compound	symmetry	system	theory	remark	result	experimental value
SiSSe	#12	-3% biaxial strain in the (001) plane	HSE06+D3	-	lattice constant a 11.47 Å; lattice constant b 5.523 Å; lattice constant c 5.731 Å; density 2.890 g/cm³; mean distance to the nearest neighbour 2.166 Å; shortest distance from S to its first shell of neighbours 2.120 Å	unstrained SiSSe (phase not stated): density = 2.67 g/cm³ (orthorhombic, shock-synthesised, X-ray density)
Be4ZnSe5	R3m	-	SCAN	-	theoretical band gap 2.59 eV	-
Lu2BiPO8	C2	-	r2SCAN meta-GGA	doubtful	hole mass (harmonic mean over directions) 2.169 m_e	-
HfTiO4	P2/c	-	DD-r²SCANH	-	theoretical band gap 5.17 eV	HfTiO4 (orthorhombic, Pbcn): optical gap = 3.42 eV (nanostructure, nanocrystalline sputtered film, allowed indirect transition, optical transmission)
HgSnS$_{2}$	#164	-	HSE06 hybrid DFT	-	theoretical smallest direct gap 1.030 eV	-
ordered SrHg$_{2}$Al$_{0.5}$In$_{0.5}$Si	#5	-	GGA-PBEsol	-	bulk modulus 57 GPa	-
In$_{5}$NAs$_{3}$Sb	#160	-	SevenNet-0 (machine-learned potential)	-	elastic constant C44 11.12 GPa; Poisson's ratio (Hill average) 0.378; Vickers hardness (empirical estimate) 1.905 GPa; longitudinal speed of sound in a polycrystal 3.390 km/s; transverse speed of sound in a polycrystal 1.502 km/s; elastic Debye temperature 166.7 K	-
InGa$_{3}$PBi$_{3}$	#25	-	r2SCAN meta-GGA	without LO-TO splitting	highest zone-center phonon frequency 286 cm⁻¹	-
Pd$_{3}$PtMo$_{2}$	#25	-	r2SCAN meta-GGA	-	formation energy -0.17 eV per atom	-
CdCN$_{2}$ (cadmium carbodiimide)	#166	-	TM	-	volume 13.2 Å³ per atom	volume = 13.10 Å³/atom (diffraction)
NbBa$_{2}$LiO$_{6}$	#225	-	SOGGA	-	longitudinal speed of sound in a polycrystal 4.760 km/s; transverse speed of sound in a polycrystal 2.360 km/s; elastic Debye temperature 332.1 K	-
Cu$_{3}$Pd	#194	-	r2SCAN meta-GGA	-	formation energy -0.09 eV per atom	-